Computed values

Within r2SCAN meta-GGA, GaAl2B2N5 in R3m (-2.4% uniaxial strain along [0001]) is found to have a calculated smallest valence-to-conduction band gap at the same k-point of 4.245 eV.

Si2CSn in Pmm2, No. 25 was studied in DFT (PBE), where its frequency of the lowest Γ-point optical mode (negative values denote imaginary frequencies) equals 137.9 1/cm.

Within DFT (PBEsol), ZnCdMg2O4 in P4/mmm, No. 123 is found to have a Voigt–Reuss–Hill shear modulus of 80.34 GPa, an isotropic Young's modulus in the Voigt–Reuss–Hill (VRH) scheme of 206.5 GPa, an elastic stiffness coefficient c11 of 253.6 GPa, an elastic stiffness coefficient c12 of 115.4 GPa and an elastic stiffness coefficient c13 of 112.4 GPa.

Within PBE+U, Eu3Au14Bi in P3m1 is found to have a volume of 21.4 Å^3/atom.

Within MACE-MPA-0 (machine-learned potential), MoSn3S8 in R-3m (-3.6% biaxial strain in the (11-20) plane, other dimensions held) is found to have an E_strain of 18.97 meV/atom and an average in-plane stress (σxx + σyy)/2 (tensile > 0) of -4.106 GPa.

Within DFT (PBE), Zn2Cd2MgS5 in R3m, No. 160 (at a pressure of 4 GPa) is found to have a volume change of -5.859 %.

Al2Ga3InAs6 in P3m1, No. 156 was studied in HSEsol, where its calculated smallest valence-to-conduction band gap at the same k-point equals 1.070 eV.

Hf3ZrO8 in Amm2 (+0.8% biaxial strain in the (100) plane) was studied in DFT (PBEsol), where its volume equals 11.1 Å^3/atom.

SnZrS4 in P-4m2, No. 115 was studied in DFT (PBEsol) (remark: doubtful), where its N(E) within ~0.2 eV of EF equals 0.118 states/eV per atom.

Si3CGe2 in Cm, No. 8 was studied in WC, where its N(E) within ~0.4 eV of EF equals 0.142 states/eV per atom.

ordered In0.4Ga0.6As in R3m, No. 160 (same cell size and shape as In2Ga3P5) was studied in DFT (PBEsol), where its average nearest-neighbor distance equals 2.407 Å and its avg. NN distance at the As site (4 neighbors) equals 2.435 Å.

TiAl2CaO6 in R32, No. 155 was studied in r2SCAN meta-GGA (remark: doubtful), where its conduction-band effective mass equals 2.06 m_0.

Within MACE-MPA-0 (machine-learned potential), AlAuEr in F-43m, No. 216 is found to have a Voigt–Reuss–Hill shear modulus of 19.14 GPa, an isotropic Young's modulus in the Voigt–Reuss–Hill (VRH) scheme of 52.50 GPa, an elastic stiffness coefficient c11 of 94.38 GPa, an elastic stiffness coefficient c12 of 55.07 GPa, an elastic stiffness coefficient c44 of 18.80 GPa and a Poisson's ratio (Voigt–Reuss–Hill average) of 0.372.

Bi8AuPd in C222, No. 21 (-2.25% axial strain in the [010] direction) was studied in PET-OMat-S (machine-learned potential), where its E_strain equals 2.573 meV/atom and its longitudinal stress in uniaxial tension (+) or compression (−) equals -1.313 GPa.

Within GFN1-xTB (tight binding), karrooite (MgTi2O5) in Cmcm (+2% biaxial strain in the (100) plane) (remark: doubtful) is found to have a conduction-band effective mass of 2.27 m_0.

Within DFT (PBEsol), ordered Ga0.75Al0.25As in Amm2, No. 38 ([100], [010] shear strain component = +6.75%) is found to have an average nearest-neighbor distance of 2.462 Å, a smallest first-neighbour distance of arsenic of 2.458 Å and a distance from arsenic to the furthest atom in its first coordination sphere of 2.467 Å.

Within DFT (PBEsol), monoclinic InGaO3 in C2/m (-1.5% uniaxial strain along [010]) is found to have a lattice parameter along the a axis of 13.09 Å, a unit-cell parameter b of 3.184 Å, a c of 6.029 Å, a mass density of 6.275 g/cm^3, an average nearest-neighbor distance of 1.899 Å and a smallest first-neighbour distance of gallium of 1.829 Å.

GeSiCSn in Pmm2, No. 25 (at a pressure of 10 GPa) was studied in TPSS, where its N(E) within ~0.2 eV of EF equals 0.234 states/eV per atom and its mean Fermi velocity ⟨vF⟩ equals 8.993 10⁵ m/s.

TaMo in Cmmm (-0.8% biaxial strain in the (001) plane) was studied in optB88-vdW, where its N(E) within ~0.2 eV of EF equals 0.690 states/eV per atom, its mean Fermi velocity ⟨vF⟩ equals 6.803 10⁵ m/s, its E_strain equals 1.967 meV/atom and its average in-plane stress (σxx + σyy)/2 (tensile > 0) equals -2.478 GPa.

ordered Zr0.5Hf0.5O2 in P-4m2, No. 115 was studied in LAK (remark: doubtful), where its directionally averaged hole effective mass (harmonic mean) equals 1.241 m_0.

Within DFT (PBE), In3GaAs4 in R3m is found to have a lattice parameter along the a axis of 4.303 Å, a c of 42.18 Å, a mass density of 5.258 g/cm^3 and an average nearest-neighbor distance of 2.606 Å.

Experimentally, SiC (4H, P63mc) has a density of 3.2 g/cm³. SiC in P-6m2, No. 187 was studied in rev-vdW-DF2, where its lattice parameter along the a axis equals 3.097 Å, its c equals 6.644 Å, its mass density equals 2.413 g/cm^3, its average nearest-neighbor distance equals 1.788 Å and its shortest interatomic distance involving Si equals 1.788 Å.

Within DFT (PBEsol), NbTaNa2O6 in P4/mmm, No. 123 is found to have a formation enthalpy of -2.62 eV per atom.

Experimentally, unstrained FeNi3 (Pm-3m) has a saturation moment per atom of 1.183 μB (magnetic induction). Within DFT (PBE), L12 FeNi3 ((001) biaxial strain, ε∥ = -4.5%, ε⊥ = 0) is found to have a magnetization M of 1.16 μB per atom.